Simulation summary

* Mn-Ga compound MnGa$_4$ (Im$\bar{3}$m): r²SCAN E$_f$ -0.14 eV atom⁻¹
* samarium scandium silicide (SmScSi) (I4/mmm), (100) plane strained biaxially by +2.4%: GGA-PBEsol lattice parameter c 16.05 Å, crystal density 5.101 g cm⁻³, mean NN distance 2.949 Å, d$_{min}$(Sm–first shell) 3.147 Å, maximum distance from Sm to its first-shell neighbors 3.825 Å, out-of-plane strain ε$_⊥$ for the (100) orientation -1.587 %; vs observed: unstrained SmScSi (I4/mmm): a = 4.255, c = 15.56 Å (diffraction)